At the optB88-vdW level, magnesium metatitanate (R$\bar{3}$c) (remark: doubtful) shows an average electron effective mass of 0.90 m0.
According to PET-OMAD-S (machine-learned potential), Hg$_{3}$S$_{2}$Se (P3m1) (remark: without LO-TO splitting) has a highest Γ-point phonon frequency of 269 cm⁻¹.
At the PBEsol+U level, rutile cobalt fluoride (-3.6% (001) biaxial strain) shows a maximum site-projected spin moment of 2.737 Bohr magnetons, an E$_{strained}$ − E$_{unstrained}$ of 15.01 meV atom⁻¹ and a mean in-plane stress σ$_{∥}$ (positive = tensile) of -6.072 GPa. Measurements on unstrained CoF2 (P42/mnm) find an ordered moment of 2.57 μB (for Co, at a low temperature).
At the AM05 level, Cs2PtC2 (P-3m1) (-2.25% biaxial strain in the (10-10) plane) shows a V/N of 29 Å³/atom. Experiment gives unstrained Cs2PtC2 (P-3m1) a volume of 28.71 Å³/atom (diffraction).